We ran LDA on rhombohedral ordered KCl0.5I0.5 (space group R-3m) and found that its formation energy is -1.9 eV/atom.

When double perovskite barium manganese tungstate (space group Fm-3m) is calculated with PBEsol, the formation energy is -2.5 eV/atom.

When trigonal Zn3CdSeSTe2 (space group P3m1) (3/3 SL) is calculated with LDA, the formation energy is -0.5 eV/atom.

We ran PBEsol on trigonal MoVN2 (space group P-3m1) and found that its formation energy is -1.2 eV/atom.

When cubic PtZrGe (space group F-43m) is calculated with PBE (remark: doubtful: it includes the strain energy of another functional's geometry), the formation energy is -1.0 eV/atom.

We ran PBE on monoclinic ZnMgCd2SeTe3 (space group Pm) (1/1 SL) and found that its formation energy is -0.6 eV/atom.

When orthorhombic GaInNAs (space group Pmm2) is calculated with SCAN (remark: doubtful: it includes the strain energy of another functional's geometry), the formation energy is -0.1 eV/atom.

We ran PET-OMat-S (machine-learned potential) on orthorhombic ordered Mg0.5Zn0.5Se (space group Pca21) (2/2 SL) and found that its formation energy is -1.0 eV/atom.

When tetragonal InNiCuAg (space group P4/mmm) (2/2 SL) is calculated with r²SCAN, the formation energy is 0.0 eV/atom.

We ran PBEsol on rhombohedral AlGaScInO6 (space group R3) (2/2 SL) and found that its formation energy is -2.5 eV/atom.

When orthorhombic ordered PtGe0.5Si0.5 (space group Pmn21) is calculated with revPBE (remark: doubtful: it includes the strain energy of another functional's geometry), the formation energy is -0.5 eV/atom.

When a free-standing 2D crystal of HfSeTe is calculated with MACE-MPA-0 (machine-learned potential) (remark: doubtful: it includes the strain energy of another functional's geometry), the formation energy is -1.1 eV/atom.

We ran SCAN on trigonal ordered In0.5Ga0.5Sb (space group P3m1) (3/3 SL) (remark: doubtful: it includes the strain energy of another functional's geometry) and found that its formation energy is -0.1 eV/atom.

When a free-standing 2D crystal of tantalum(IV) sulfide is calculated with r²SCAN (remark: doubtful: it includes the strain energy of another functional's geometry), the formation energy is -1.2 eV/atom.

We ran PET-OMAD-S (machine-learned potential) on hexagonal Pb2NbTaS4 (space group P-6m2) (1/1 SL) and found that its formation energy is -1.0 eV/atom.

We ran PBEsol on InGaSeS (space group Pm) (3 + 3 superlattice) and found that its formation energy is -0.5 eV/atom.

We ran r²SCAN on tetragonal SnHfPbBaO6 (space group P4mm) (1/1 SL) and found that its formation energy is -2.7 eV/atom.

When Cs2Sn2IBr4Cl (space group P4/mmm) (2 + 2 superlattice) is calculated with MS2 (remark: doubtful: it includes the strain energy of another functional's geometry), the formation energy is -1.3 eV/atom.

We ran PBEsol on monoclinic Ni2PtPdCo (space group Pm) (1/1 SL) and found that its formation energy is 0.0 eV/atom.

We ran PET-MAD-S 1.6 (machine-learned potential) on PdCuSn2 (space group Pmma) and found that its formation energy is -0.2 eV/atom.

When vacancy-ordered double perovskite rubidium hexachlorostannate is calculated with r²SCAN (remark: doubtful: it includes the strain energy of another functional's geometry), the formation energy is -1.8 eV/atom. When it is measured, the formation enthalpy is -1529 kJ/mol (powder, 298 K, solution calorimetry).

We ran PET-MAD-S 1.6 (machine-learned potential) on In2GaAlSb4 (space group P-4m2) and found that its formation energy is -0.2 eV/atom.

When hexagonal lanthanum(III) bromide is calculated with r²SCAN, the formation energy is -2.5 eV/atom. In the lab, it shows a formation enthalpy of -904.3 kJ/mol (298.15 K, quoted from Cordfunke and Konings' critical assessment).

When tetragonal NiMnInAl (space group P4/mmm) (4/4 SL) is calculated with PBE, the formation energy is -0.2 eV/atom.